First-principles data

gamma AlTi, P = 20 GPa
functional: r2SCAN
mean atomic volume: 14.1 Å³/atom

C54 TiSi2 (Fddd), at 2 GPa
functional: optB88-vdW
mean atomic volume: 14.3 Å³/atom
experiment: TiSi2 (Fddd) at ambient pressure: volume = 14.14 Å³/atom (diffraction)

cubic AlRhLi$_{2}$ (F$\bar{4}$3m, cubic)
functional: LDA
mean atomic volume: 12.8 Å³/atom
experiment: volume = 13.57 Å³/atom (diffraction)

SnCN2 (R-3m)
functional: PBE
mean atomic volume: 16.7 Å³/atom

AgAl (P213)
functional: r2SCAN
mean atomic volume: 16.6 Å³/atom
experiment: AgAl (R-3m): volume = 17.18 Å³/atom (diffraction)

Ta3W3Al2 (R32)
functional: r2SCAN
mean atomic volume: 16.3 Å³/atom

CdI2-type PdTe$_{2}$, biaxial ε$_{∥}$ = -1.2%, (0001) plane
functional: PET-MAD-S 1.6 (machine-learned potential)
mean atomic volume: 25.1 Å³/atom
experiment: unstrained PdTe2 (P-3m1): volume = 23.90 Å³/atom (113 K, diffraction)

alpha-GeTe (R3m, rhombohedral), P = 1 GPa
functional: MACE-MPA-0 (machine-learned potential)
mean atomic volume: 27.6 Å³/atom
experiment: GeTe (Fm-3m) at ambient pressure: volume = 27.27 Å³/atom (diffraction)

trigonal WTaGe (P3m1, trigonal)
functional: r2SCAN
mean atomic volume: 17.3 Å³/atom

B1 CaTe
functional: SCAN
mean atomic volume: 32.3 Å³/atom
experiment: volume = 31.93 Å³/atom (diffraction)

trigonal AlIn$_{2}$Sb$_{3}$ (P3m1, trigonal)
functional: LDA
mean atomic volume: 31.7 Å³/atom

monoclinic Mo$_{2}$WTa (P2/m, monoclinic)
functional: optB86b-vdW
mean atomic volume: 16.2 Å³/atom

chalcopyrite AlGaP$_{2}$
functional: PBEsol
mean atomic volume: 20.3 Å³/atom

rhombohedral Nb$_{3}$Ta$_{2}$ (R$\bar{3}$m, rhombohedral)
functional: PET-OMat-S (machine-learned potential)
mean atomic volume: 18.3 Å³/atom

hexagonal ZrHfN$_{2}$ (P$\bar{6}$m2, hexagonal)
functional: PET-OMAD-S (machine-learned potential)
mean atomic volume: 11.5 Å³/atom

hexagonal MoVN$_{2}$ (P$\bar{6}$m2, hexagonal)
functional: r2SCAN
mean atomic volume: 9.3 Å³/atom